DFT results

We ran r2SCAN meta-GGA on Sr3MgNb2O9 [P-3m1] and found that its E_form is -3.22 eV/atom.

We ran DFT (PBEsol) on CaRhBi [Pnma] and found that its mean atomic volume is 22.5 Å3/atom.

We ran r2SCAN meta-GGA on the (001) NdScGe surface [I4/mmm] and found that its electron work function is 2.41 eV.

We ran r2SCAN, for the best-conducting or the mean polarisation on Hf3B4 [Immm] (remark: above a zero of ε1 at 1.56 eV that is too damped to count) and found that its lowest plasmon energy for the most conductive or the average polarisation is 21.63 eV.

We ran r2SCAN's bands fitted to HSE06's (with spin-orbit coupling) on AgZn2InSe4 [I-42m] (temperature: 900, bands: hse06, carriers: electrons, doping: 19) and found that its energy gap Eg of the band structure used, at the HSE06+SOC level is 1.40 eV.

We ran Meep, on r2SCAN on Gd3Tl7 [Cmmm] and found that its image contrast of the mask's dense lines is 93.1 % and its mask ΔBF between two pitches is 15.7 nm.

When MgMnB2O5 [P-1] is calculated with r2SCAN+U, the mean atomic volume is 9.9 Å3/atom.

When CaTiO3 (Pnma) is measured, the smallest direct gap is 3.5 eV (orthorhombic perovskite, Gamma-Gamma, approximate) and the density is 3.98 g/cm³ (perovskite). We ran HSE06 hybrid DFT on orthorhombic CaTiO3 [Pnma] and found that its theoretical smallest direct band-gap energy Eg,dir is 3.95 eV, its density ρ is 4.08 g/cm3 and its energy above the convex hull of competing phases is -16 meV/atom.

When the (130) surface of YAlC [Cmcm] is calculated with r2SCAN+rVV10, the electron work function is 2.95 eV.

We ran HSE06+D3 on K2Sb4S7 [C2/c] and found that its E_form is -0.65 eV/atom.

As measured, Cu2Sb (P4/nmm) has a volume of 16.28 Å³/atom (diffraction). When cuprostibite (Cu2Sb) is calculated with DFT (PBEsol), the mean atomic volume is 15.8 Å3/atom.

We ran a calculation of effective masses (r2SCAN on HSE06's structure, without spin-orbit coupling) on ZnGaAlS4 [I-4] and found that its energy of the lowest opposite-spin conduction state above the conduction band minimum is 0.00 eV, its energy of the next band above the CBM at the same k-point, relative to the CBM is 0.25 eV, its minimum splitting between the top two valence bands near the VBM is 0.00 eV, its mh* along the lightest direction is 1.26 mₑ, its hole effective mass in the heaviest direction is 1.29 mₑ and its abs(Ev↑ − Ev↓) is 0.00 eV.

When Sr2NI [R-3m] is calculated with r2SCAN+rVV10, the E_form is -1.35 eV/atom.

When TiTaOs2 [Fm-3m] is calculated with G0W0 from r2SCAN, the hot-electron lifetime at 2 eV (G0W0) is 3.7 fs, the inelastic mean free path of electrons at 2 eV from one-shot GW is 1.7 nm, the inelastic mean free path of electrons at 5 eV from one-shot GW is 1.1 nm, the τh at 2 eV (G₀W₀) is 26.9 fs and the hole IMFP at 2 eV (G0W0) is 15.0 nm.

When K2CeAg2S4 [C2/m] is calculated with r2SCAN+rVV10, the net spin moment is 0.00 μB per atom.

When Nd2N [R-3m] is calculated with rev-vdW-DF2 (remark: 4f moments left out; the magnetic order is undecided), the largest atomic magnetic moment is 0.07 μB, the saturation magnetisation μ_0M_s is 0.11 T and the magnitude of the spin polarization at the Fermi level is 16 %.